Compound  Symmetry  Method  Volume per atom [A^3/atom]  measured
PtGa  #194  DFT (r2SCAN)  16.9  -
NiPt6Cu2  #69  DFT (r2SCAN)  14.0  -
C10H4Cl4N2O2  #15  r2SCAN+rVV10  13.1  volume = 13.57 Å³/atom (173 K, diffraction)
YAg2SnCl8  #10  r2SCAN+rVV10  25.9  -
SrNbSi2O7  #5  DFT (r2SCAN)  12.6  -
NaSrInAs2  #12  r2SCAN+rVV10  28.8  -
Rb2BaFeO4  #82  r2SCAN+U  19.7  -
Na4SrHg3F12  Im-3  DFT (r2SCAN)  14.1  -